Calculated properties

Q: What does B3PW91 give for monoclinic Cu2MgSiSe2Te2 (C2)?
A: The calculated smallest direct gap is 2.089 eV.

Task: estimate the PET-OMat-S (machine-learned potential) result for tetragonal AuIn5S4Se4 (P-42m).
Answer: volume 28.5 Å³ per atom

Q: What does HSE06 give for trigonal Ni2Sn3 (P-3m1)?
A: The bulk modulus is 91 GPa.

Task: estimate the PBEsol result for orthorhombic gallium niobate (Pnc2).
Answer: hole mass (harmonic mean over directions) 2.079 m_e, shear modulus (Hill average) 68.93 GPa, Young's modulus (Hill average) 184.4 GPa, Poisson's ratio (Hill average) 0.338 and longitudinal speed of sound in a polycrystal 6.897 km/s

Q: What does r2SCAN give for orthorhombic ordered Mo0.5W0.5Ge2 (Cmmm) (at a pressure of 6 GPa)?
A: The lattice constant a is 4.648 Å, the lattice constant b is 8.105 Å, the lattice constant c is 4.649 Å, the density is 10.81 g/cm³, the mean distance to the nearest neighbour is 2.647 Å and the shortest distance from Mo to its first shell of neighbours is 2.671 Å.

Experimentally, unstrained MgLa2TiO6 (P21/c) has a volume of 12.10 Å³/atom (diffraction).
Task: estimate the PBEsol result for monoclinic MgLa2TiO6 (C2/m) (+1.2% [001] uniaxial strain).
Answer: volume 12.0 Å³ per atom

Task: estimate the PBEsol result for monoclinic Cd3Zn3Se2Te4 (Cm) (remark: doubtful: the gap is so narrow that the bands may be inverted).
Answer: hole mass (harmonic mean over directions) 0.148 m_e

Task: estimate the r2SCAN result for Ta3NbAsP3 (Cm).
Answer: volume 16.2 Å³ per atom

Q: What does PBEsol give for hexagonal Ni3In (+4.5% (11-20) biaxial strain)?
A: The density of states within about 0.2 eV of the Fermi level is 1.208 states/eV per atom, the spin polarisation near the Fermi level is -39.30 %, the largest spin moment on one atom is 0.206 μB, the energy relative to the unstrained cell is 42.10 meV/atom and the mean in-plane stress, positive in tension is 11.38 GPa.

Q: What does PBEsol+SOC give for trigonal V2MoCo9 (P-3m1) (remark: doubtful: it includes the strain energy of another functional's geometry)?
A: The energy of mixing from VCo3 and MoCo3 in the Pm-3m structure is -1.259 meV/atom.

Q: What does HSE06 give for Pb2CaSbBr2Cl (P4/mmm)?
A: The calculated band gap is 0.00 eV.

Q: What does r2SCAN+rVV10 give for monoclinic SnTi2Se6 (C2/m)?
A: The volume is 24.2 Å³ per atom.

Q: What does r2SCAN give for monoclinic ordered Ga0.25Al0.75P0.75Sb0.25 (Cm) (-3% [010] uniaxial strain)?
A: The energy relative to the unstrained cell is 8.192 meV/atom and the uniaxial stress, positive in tension is -3.942 GPa.

Q: What does r2SCAN give for orthorhombic Rb2Cu2OSe (Amm2)?
A: The volume is 28.5 Å³ per atom.

Task: estimate the r2SCAN result for tetragonal ordered Hf0.5Zr0.5RuSb (P-4m2).
Answer: volume 20.8 Å³ per atom

Task: estimate the PET-OMAD-S (machine-learned potential) result for monoclinic La2Zn3Al (Cm) (remark: without LO-TO splitting).
Answer: highest zone-center phonon 262 cm⁻¹

Q: What does PBEsol give for AgNiP (I4/mmm) (remark: without LO-TO splitting)?
A: The highest zone-center phonon is 356 cm⁻¹.

Task: estimate the r2SCAN result for rhombohedral ZnPbO3 (R32).
Answer: volume 12.3 Å³ per atom

Task: estimate the PBEsol result for hexagonal CdN2 (P6/mmm).
Answer: density 4.581 g/cm³, mean distance to the nearest neighbour 1.667 Å, lattice constant a 2.973 Å, lattice constant c 6.649 Å and mean distance from the Cd site to its 10 nearest neighbours 3.114 Å

Task: estimate the DD-r2SCANH result for thortveitite (Sc2Si2O7) (C2/m) (+2.4% biaxial strain in the (001) plane, other dimensions held).
Answer: calculated band gap 7.76 eV

Q: What does PET-OMAD-S (machine-learned potential) give for hexagonal ScCd2 (P6/mmm)?
A: The lowest optical phonon at the zone centre (negative if imaginary) is 62.56 cm⁻¹.

Q: What does HSE06 give for monoclinic In2PbBi2 (C2/m)?
A: The calculated band gap is 0.00 eV.

Task: estimate the LAK result for tetragonal CsBe4P3 (P4/mmm).
Answer: hole mass (harmonic mean over directions) 0.345 m_e

Task: estimate the PBEsol+DMFT result for monoclinic VB4 (C2/m).
Answer: largest lasting moment of a d shell in the paramagnet 0.192 μB, largest instantaneous moment of a d shell 1.758 μB and mass enhancement of the quasiparticles 1.210